r²SCAN gives the point defect Bi_Mo (site 2 of 2) in ZrMo2ReS8 (Pmm2, orthorhombic) (1-in-4 replacement) a density of states within about 0.4 eV of the Fermi level of 0.361 states/eV per atom.
r²SCAN gives Co2Ni8Zn (C2/m, monoclinic) a density of states within about 0.4 eV of the Fermi level of 0.926 states/eV per atom, a spin polarisation near the Fermi level of -67.57 %, a shear modulus (Hill average) of 96.56 GPa, a Young's modulus (Hill average) of 250.8 GPa, a largest spin moment on one atom of 2.014 μB and a Poisson's ratio (Hill average) of 0.299.
HSE gives the neutral point defect Vac_Sn (site 1 of 3) in La2Pt3IrSn4 (C222, orthorhombic) (supercell of 30 atoms) a density of states within about 0.4 eV of the Fermi level of 0.491 states/eV per atom.
WC predicts that the neutral point defect Si_Rh in Zr2Rh3Si (R-3m, rhombohedral) (supercell of 24 atoms) has a density of states within about 0.4 eV of the Fermi level of 0.789 states/eV per atom.
r²SCAN gives Pd2Au3In (Fddd) a density of states within about 0.4 eV of the Fermi level of 0.310 states/eV per atom.
GGA-PBEsol predicts that FeAg5PdCu2 (Fmm2) has a density of states within about 0.4 eV of the Fermi level of 0.629 states/eV per atom, a spin polarisation near the Fermi level of -57.77 %, a largest spin moment on one atom of 3.000 μB and an energy of mixing from FePd6Cu2 and FeAg6Cu2 in the Fmmm structure of -19.97 meV/atom.
HSE12s predicts that the neutral point defect Vac_Cu in ZrCuGa (Imm2, orthorhombic) (supercell of 24 atoms) has a density of states within about 0.4 eV of the Fermi level of 0.537 states/eV per atom.
HSE12s predicts that MgLa2Pd2 (P4/mbm, tetragonal) has a density of states within about 0.4 eV of the Fermi level of 0.585 states/eV per atom.
HSE predicts that a neutral Ag interstitial in YAg6Al4 (P-6m2) (33-atom cell) has a density of states within about 0.4 eV of the Fermi level of 0.240 states/eV per atom.
LDA predicts that the point defect Ni_Ir (next to 12 Ir) in Ir7Ga (Fm-3m, cubic) (14.3% Ni doping) has a density of states within about 0.4 eV of the Fermi level of 1.154 states/eV per atom.
SOGGA gives a neutral W vacancy (site 1 of 2) in TaWMoP3 (Pmm2) (48-atom cell) a density of states within about 0.4 eV of the Fermi level of 0.352 states/eV per atom.
HSE gives the point defect Al_Ga (site 1 of 3) in Ca4MgGa3 (P4/mmm, tetragonal) (1-in-12 replacement) a density of states within about 0.4 eV of the Fermi level of 0.382 states/eV per atom.
r²SCAN gives the neutral point defect Zr_Pt in Zr2PtGa3 (P63/mmc, hexagonal) (supercell of 36 atoms) a density of states within about 0.4 eV of the Fermi level of 0.730 states/eV per atom.
r²SCAN predicts that the point defect Cl_S in Ti2S3 (R-3, rhombohedral) (1-in-18 replacement) has a density of states within about 0.4 eV of the Fermi level of 0.615 states/eV per atom.
LDA+U predicts that the point defect O_N (site 1 of 3) in VW5N6 (P-6m2, hexagonal) (1-in-24 replacement) has a density of states within about 0.4 eV of the Fermi level of 0.472 states/eV per atom.
GGA-PBEsol gives a neutral He interstitial in CaPdAs2 (P21/m) (32-atom cell) a density of states within about 0.4 eV of the Fermi level of 0.348 states/eV per atom.
GGA-PBEsol predicts that CrPd3Au2 (P2/m) has a density of states within about 0.4 eV of the Fermi level of 0.900 states/eV per atom and a largest spin moment on one atom of 3.196 μB.
LDA predicts that Ti2ZnSb3 (P-4m2, tetragonal) has a density of states within about 0.4 eV of the Fermi level of 0.660 states/eV per atom.
HSE predicts that Mn5Ge3 (Im-3m, cubic) has a density of states within about 0.4 eV of the Fermi level of 0.431 states/eV per atom, a spin polarisation near the Fermi level of -35.07 % and a largest spin moment on one atom of 3.378 μB. Measurements on Mn5Ge3 (P63/mcm) find an ordered moment of 3.32 μB (for Mn, roughly, the larger of two Mn sites, at 5 K, by neutron diffraction, on a powder).
r²SCAN predicts that Hf4NbN4 (I4/m) has a density of states within about 0.4 eV of the Fermi level of 0.307 states/eV per atom.
r²SCAN+SOC gives Pt7Ag (Fm-3m) a density of states within about 0.4 eV of the Fermi level of 1.074 states/eV per atom.
LDA+SOC gives PaP2 (P4/nmm, tetragonal) a density of states within about 0.4 eV of the Fermi level of 0.840 states/eV per atom.
r²SCAN predicts that VW2CN2 (P-6m2, hexagonal) has a density of states within about 0.4 eV of the Fermi level of 0.359 states/eV per atom.
SCAN+rVV10 gives La2ScPd4Si3 (C222, orthorhombic) a density of states within about 0.4 eV of the Fermi level of 0.604 states/eV per atom.
GGA-PBEsol predicts that a neutral Pt vacancy in PtPd2Cu9 (P4/mmm) (48-atom cell) has a density of states within about 0.4 eV of the Fermi level of 0.399 states/eV per atom.
AM05 gives YPTe (P21/m, monoclinic) a density of states within about 0.4 eV of the Fermi level of 0.282 states/eV per atom.
HSE predicts that the point defect Cd_In (next to 2 In and 8 Sb) in In6AsSb5 (P4mm, tetragonal) (1-in-12 replacement) has a density of states within about 0.4 eV of the Fermi level of 0.316 states/eV per atom.
rev-vdW-DF2 gives the point defect C_N in ZrNb2N3 (R32, rhombohedral) (16.7% C doping) a density of states within about 0.4 eV of the Fermi level of 0.372 states/eV per atom.
rev-vdW-DF2 gives the neutral point defect Sb_Pd in PdCu4Sb (F-43m, cubic) (supercell of 24 atoms) a density of states within about 0.4 eV of the Fermi level of 0.307 states/eV per atom.
r²SCAN predicts that the point defect Fe_Co in Ru2CoCu2Al5 (P4mm, tetragonal) (1-in-4 replacement) (remark: doubtful) has a density of states within about 0.4 eV of the Fermi level of 0.392 states/eV per atom, a spin polarisation near the Fermi level of 3.87 %, a net spin moment of the cell of 0.217 μB and a largest spin moment on one atom of 1.162 μB.
HSE predicts that Sc8CN3S3 (R-3m, rhombohedral) has a density of states within about 0.4 eV of the Fermi level of 0.278 states/eV per atom.
r²SCAN gives La2Au4ZnGa3 (C222, orthorhombic) a density of states within about 0.4 eV of the Fermi level of 0.527 states/eV per atom.